{"formula": "C54 titanium disilicide", "case": "-3% isotropic strain within the (010) plane", "experiment": "unstrained TiSi2 (Fddd): volume = 14.14 Å³/atom (diffraction)", "xc": "GGA-PBE", "volume [Å³/atom]": 13.4}
{"formula": "TiSiC2", "sg": "P3m1", "case": "P3m1 order with 38% unlike pairs", "xc": "GGA-PBEsol", "volume [Å³/atom]": 11.6}